{"compound": "monoclinic PbSeO4 (001) surface", "space_group": "P2_1/c, No. 14", "system": "10.5 Å thick", "method": "r2SCAN", "surface energy σ [J m-2]": 0.30}
{"compound": "trigonal AgPt2 (11-20) surface", "space_group": "P-3m1, No. 164", "system": "12.4 Å thick", "method": "optB88-vdW", "remark": "doubtful: it includes the strain energy of another functional's geometry", "surface energy σ [J m-2]": 1.82}
{"compound": "rhombohedral ZnZr2N (11-20) surface", "space_group": "R-3m, No. 166", "system": "4.9 Å thick", "method": "HISS+SOC", "computed VBM–CBM gap [eV]": 0.00}
{"compound": "Ta4Re3Ir", "space_group": "Pmmm", "method": "HSE06", "transverse acoustic velocity vT in polycrystalline form [km/s]": 2.808, "Debye temperature derived from elastic moduli [K]": 369.4}
{"compound": "tetragonal Bi2PdRuHf2", "space_group": "I-42d, No. 122", "method": "r2SCAN", "electron effective mass m* [m_0]": 0.15}
{"compound": "monoclinic MoW2N3", "space_group": "C2, No. 5", "system": "neutral W_Mo, 36-atom cell, chemical potentials of the pure elements", "method": "BEEF-vdW", "remark": "doubtful: it includes the strain energy of another functional's geometry", "E_f [eV]": 0.60}
{"compound": "monoclinic AlIn2N3", "space_group": "Cm, No. 8", "method": "r2SCAN", "a [Å]": 12.40, "b lattice parameter [Å]": 3.382, "unit-cell parameter c [Å]": 8.133, "angle between the a and c axes of the conventional cell [°]": 104.8}
{"compound": "CdZn2SeTe2", "space_group": "I-4m2", "system": "(100) surface, 8.6 Å film", "method": "PBEsol+D3", "surface energy σ [J m-2]": 0.47}
{"compound": "tetragonal GaNi6W", "space_group": "P4/mmm, No. 123", "method": "OFR2", "electronic density of states near the Fermi level (within about 0.4 eV) [states/eV per atom]": 0.752}
{"compound": "orthorhombic Fe11Si (010) surface", "space_group": "Cmmm, No. 65", "system": "17.7 Å thick", "method": "rMS-RPBEl", "electronic density of states near the Fermi level (within about 0.2 eV) [states/eV per atom]": 0.918, "spin polarisation in the vicinity of the Fermi level [%]": -7.78, "highest spin moment of any atom [μB]": 2.704}
{"compound": "La2MgP2", "system": "slab cut parallel to the (100) plane, roughly 12 angstroms thick, using the ordered phase's crystallographic axes, outermost lanthanum atoms replaced by scandium", "method": "HSE12s", "electronic density of states near the Fermi level (within about 0.2 eV) [states/eV per atom]": 0.442}
{"compound": "tetragonal Ga4Mn2Y (101) surface", "space_group": "I4/mmm, No. 139", "system": "4.0 Å thick", "method": "r²SCAN+rVV10", "surface energy σ [J m-2]": 1.23}
{"compound": "monoclinic SiC3N4", "space_group": "Pm, No. 6", "method": "PBEsol", "formation enthalpy [eV/atom]": 0.12}
{"compound": "monoclinic Al3Ag3Co2", "space_group": "Cm, No. 8", "method": "HSE06", "net magnetization [μB per atom]": 0.39}
{"compound": "Mn2PdAu3", "space_group": "Cmmm", "system": "neutral Au-on-Pd antisite, 36-atom cell", "method": "PBEsol+DMFT", "maximum long-time d-shell magnetic moment in the paramagnetic phase [μB]": 3.973, "largest equal-time local magnetic moment of any d shell [μB]": 4.047}
{"compound": "tetragonal SmSF", "space_group": "P4/nmm, No. 129", "system": "neutral V_Sm, cell size N_atoms = 24", "method": "HSE06", "total magnetization of the cell [μB]": 32.01, "highest spin moment of any atom [μB]": 4.946}
{"compound": "tetragonal Ni2FeMn3", "space_group": "P4/mmm, No. 123", "method": "r2SCAN", "remark": "doubtful: it relaxed to a cell whose proportions differ from the given one's by over 8%", "net magnetization [μB per atom]": 2.60}
{"compound": "rhombohedral Sn2HfSe6", "space_group": "R-3, No. 148", "system": "freestanding sheet, N = 2 layers", "method": "mBEEF", "computed VBM–CBM gap [eV]": 0.81}
{"compound": "orthorhombic HgCdSSe", "space_group": "Pmn2_1, No. 31", "system": "neutral Hg_Cd, cell size N_atoms = 32", "method": "HSE06", "computed largest Eg near the Fermi energy [eV]": 0.786, "computed gap between the highest occupied and lowest unoccupied levels [eV]": 0.786}
{"compound": "monoclinic Zn3Hg2Cd2Te7", "space_group": "Cm, No. 8", "system": "neutral V_Te (site 5 of 7), cell size N_atoms = 42", "method": "HSE06", "computed largest Eg near the Fermi energy [eV]": 1.073, "computed gap between the highest occupied and lowest unoccupied levels [eV]": 1.073}
{"compound": "cubic Ga4Cu4Ca3", "space_group": "I-43m, No. 217", "method": "r2SCAN", "formation enthalpy [eV/atom]": -0.36}
{"compound": "orthorhombic OsOF3", "space_group": "Cmcm, No. 63", "system": "freestanding sheet, 1-layer", "method": "r²SCAN+D3(BJ)", "cleaving energy [J m-2]": 0.46}
{"compound": "monoclinic TaKO3 (001) surface", "space_group": "C2/c, No. 15", "system": "10.5 Å thick", "observed": "bulk TaKO3 (Pm-3m): smallest direct gap 4.15 eV (295 K, spectroscopic ellipsometry)", "method": "PBEsol", "computed minimum direct band gap [eV]": 3.731}
{"compound": "monoclinic Al4Cu2Co (001) surface", "space_group": "C2/m, No. 12", "system": "8.0 Å thick", "method": "HISS", "remark": "doubtful: it includes the strain energy of another functional's geometry", "surface energy σ [J m-2]": 1.04}